First-principles data

InGaN2 (space group No. 115) was studied in GGA-PBEsol, where its lattice constant a equals 3.337 Å, its cell length c equals 4.782 Å, its ρ equals 6.629 g/cm3, its avg. NN distance rNN equals 2.014 Å, its shortest N–neighbor distance in the first coordination shell equals 1.973 Å and its distance from N to its farthest first-shell neighbor equals 2.139 Å. Within GGA-PBEsol, Na2TiMoO6 (space group R3) (-1.5% biaxial strain in the (0001) plane) is found to have a strain along the (0001) plane normal of 1.012 %. When unstrained NaHF2 (CsCl2I type, R-3m) is measured, a = 3.468, c = 13.76 Å (298 K). When unstrained NaHF2 (R-3m) is measured, the density is 2.14 g/cm³. NaHF2 (space group R-3m) (-3.6% uniaxial strain along [0001]) was studied in GGA-PBEsol, where its lattice constant a equals 3.547 Å, its cell length c equals 13.28 Å, its ρ equals 2.135 g/cm3, its avg. NN distance rNN equals 1.432 Å, its shortest Na–neighbor distance in the first coordination shell equals 2.312 Å and its distance from Na to its farthest first-shell neighbor equals 2.312 Å. Within GGA-PBEsol, SiZr2SnO8 (space group No. 38) is found to have an E_f of -2.70 eV/atom. Experimentally, HfN (Fm-3m) has a bulk modulus of 306 GPa (rock salt). B1 hafnium nitride was studied in LAK, where its bulk modulus equals 277 GPa. Within PBE+U, Gd4CoPb8 (space group No. 25) is found to have a lattice constant a of 4.618 Å, a b lattice parameter of 4.622 Å and a cell length c of 17.09 Å. Experimentally, unstrained Nb2O5 (C2/c) has a volume of 11.91 Å³/atom (diffraction). Within GGA-PBEsol, niobium pentoxide (space group No. 65) (+2% uniaxial strain along [001]) is found to have a cell volume per atom of 14.0 Å^3/atom. TiGe (space group P63/mmc) was studied in RPBE (remark: doubtful), where its ⟨vF⟩ equals 2.961 10⁵ m/s. In the lab, CsCNS (Pnma) shows a formation enthalpy of -50 kcal/mol (298 K, thiocyanate). Within RPBE, CsCNS (space group Pnma) (remark: doubtful: it includes the strain energy of another functional's geometry) is found to have an E_f of -0.44 eV/atom. Within r²SCAN, YScNi2Ga10 (space group No. 47) is found to have a density of states within about 0.4 eV of the Fermi energy of 0.329 states/eV per atom. Experimentally, FeGe2 (I4/mcm) has an ordered moment of 1.2 μB (for Fe). Within GGA-PBE, FeGe2 (space group Fmmm) is found to have a density of states within about 0.4 eV of the Fermi energy of 0.444 states/eV per atom and a maximum local spin moment of 1.307 μ_B. When Ga2O3 (C2/m) is measured, the volume is 10.44 Å³/atom (273 K, diffraction). Within GGA-PBE, gallium oxide (space group No. 164) is found to have a cell volume per atom of 11.7 Å^3/atom. Cd2BeS2Se (space group No. 44) was studied in GGA-PBEsol, where its ρ equals 4.800 g/cm3, its avg. NN distance rNN equals 2.263 Å, its lattice constant a equals 3.916 Å, its b lattice parameter equals 11.68 Å, its cell length c equals 5.701 Å and its ⟨d⟩ from the Be site to its 4 NNs equals 2.191 Å. SnMoS2Se2 (space group No. 156) was studied in revPBE (remark: doubtful), where its density of states within about 0.2 eV of the Fermi energy equals 0.236 states/eV per atom. CoAgAl (space group No. 107) (-1.6% uniaxial strain along [001]) was studied in rev-vdW-DF2 (remark: doubtful), where its density of states within about 0.2 eV of the Fermi energy equals 0.463 states/eV per atom. Within GGA-PBEsol, Pb2HfZrO6 (space group No. 123) (remark: doubtful) is found to have an effective mass of electrons of 0.27 m₀. olivine LiCdPO4 (-0.75% uniaxial strain along [100]) was studied in PET-OMAD-S (machine-learned potential), where its strain energy per atom equals 0.132 meV atom⁻¹ and its stress along the uniaxial loading direction (positive for tension) equals -0.521 GPa. Within HSE, Cd3HgS3Se (space group No. 156) is found to have a calculated Eg (direct) of 1.340 eV. HfZr3O8 (space group No. 38) was studied in rev-vdW-DF2, where its effective mass of electrons equals 0.84 m₀. Within PBEsol+SOC, TaAl (space group No. 123) is found to have a density of states within about 0.2 eV of the Fermi energy of 0.345 states/eV per atom and a ⟨vF⟩ of 5.565 10⁵ m/s. Within RPBE, Ga2AlAsSb2 (space group I-4m2) is found to have a cell volume per atom of 22.9 Å^3/atom. Within GGA-PBE, Si4Ge3Sn (space group No. 8) is found to have a cell volume per atom of 23.4 Å^3/atom. When Sc2O3 (Ia-3) is measured, the band gap is 5.9 eV (single crystal). cubic scandium oxide (space group No. 206) was studied in r²SCAN, where its calculated Eg (direct) equals 4.463 eV. TaCo2 (space group No. 227) (+1% biaxial strain in the (111) plane) was studied in r²SCAN, where its density of states within about 0.2 eV of the Fermi energy equals 0.798 states/eV per atom, its spin polarization near the Fermi level equals 19.42 % and its maximum local spin moment equals 1.484 μ_B. Within PET-MAD-S 1.6 (machine-learned potential), ThCr2Si2-type BaRh2As2 (space group I4/mmm) (-1% uniaxial strain along [100]) is found to have a strain energy per atom of 0.848 meV atom⁻¹ and a stress along the uniaxial loading direction (positive for tension) of -1.207 GPa. TaNbO5 (space group No. 31) (+3% uniaxial strain along [001], other dimensions held) was studied in GGA-PBE, where its avg. NN distance rNN equals 1.898 Å, its shortest O–neighbor distance in the first coordination shell equals 1.802 Å and its distance from O to its farthest first-shell neighbor equals 2.341 Å. NaLiBi2O6 (space group No. 146) was studied in GGA-PBE, where its E_f equals -1.16 eV/atom. Within MACE-MPA-0 (machine-learned potential), monoclinic WO3 (space group P21/c) (+1.2% biaxial strain in the (100) plane) (remark: doubtful) is found to have a strain energy per atom of 1.759 meV atom⁻¹ and an average in-plane stress (tensile positive) of 2.256 GPa. A two-dimensional structure of WVSSe3 (on the lattice of WMoSSe3) was studied in GGA-PBE, where its density of states within about 0.2 eV of the Fermi energy equals 0.634 states/eV per atom. ScPb2NbO6 (space group Pmm2) (-0.8% uniaxial strain along [010]) was studied in LDA, where its orientationally averaged effective hole mass (harmonic average) equals 0.494 m₀, its strain energy per atom equals 0.576 meV atom⁻¹ and its stress along the uniaxial loading direction (positive for tension) equals -1.768 GPa. As measured, BaN2 (C2/c) has a = 7.161, b = 4.378, c = 7.219 Å (298 K, powder X-ray diffraction, on the paper's own axes). BaN2 (space group C2/c) (-2.4% uniaxial strain along [100]) was studied in r²SCAN, where its lattice constant a equals 6.993 Å, its b lattice parameter equals 4.448 Å, its cell length c equals 7.329 Å, its ρ equals 4.992 g/cm3, its avg. NN distance rNN equals 1.694 Å and its shortest Ba–neighbor distance in the first coordination shell equals 2.645 Å. anti-Ruddlesden-Popper Ca4Sb2O (space group I4/mmm) (-3% biaxial strain in the (001) plane, other dimensions held) was studied in r²SCAN, where its lowest q = 0 optical phonon frequency ν_opt (minus sign if imaginary) equals 71.10 cm⁻¹.